Pd3TaTi2Ge3 (space group Amm2) (+3% biaxial strain in the (100) plane) was studied in GGA-PBE, where its atomic volume equals 16.2 Å^3/atom. Mo2Ti2C3 (space group R3m) (+1% biaxial strain in the (0001) plane) was studied in PET-OMat-S (machine-learned potential), where its atomic volume equals 11.6 Å^3/atom. Within r²SCAN, CuPt-type Ga2AsSb (+3% uniaxial strain along [0001]) is found to have an atomic volume of 26.3 Å^3/atom. Within r2SCAN+D3(BJ), AsNbS4 (space group I-4) is found to have an atomic volume of 25.8 Å^3/atom. InAg (space group C2/m) was studied in PET-OMAD-S (machine-learned potential) (remark: doubtful: it relaxed to a cell whose proportions differ from the given one's by over 8%), where its atomic volume equals 19.9 Å^3/atom. Ge2SSe (space group R-3m) (at 1 GPa) was studied in SevenNet-l3i5 (machine-learned potential), where its atomic volume equals 21.2 Å^3/atom. Within GGA-PBEsol, ScMn2Sb2 (space group P-3m1) (+2.4% biaxial strain in the (0001) plane) is found to have an atomic volume of 21.6 Å^3/atom. tausonite (strontium titanium trioxide) was studied in r²SCAN, where its atomic volume equals 12.0 Å^3/atom. As measured, SrTiO3 (Pm-3m) has a volume of 11.91 Å³/atom (diffraction). AuCdSb (space group F-43m) was studied in GGA-PBEsol, where its atomic volume equals 23.4 Å^3/atom. Within GGA-PBEsol, B1 lithium chloride is found to have an atomic volume of 16.2 Å^3/atom. Experimentally, it has a volume of 17.00 Å³/atom (diffraction). Sn3HfSe8 (space group I-42m) was studied in PET-OMAD-S (machine-learned potential), where its atomic volume equals 24.8 Å^3/atom. Within GGA-PBEsol, ZnMgO2 (space group P4/mmm) is found to have an atomic volume of 10.7 Å^3/atom.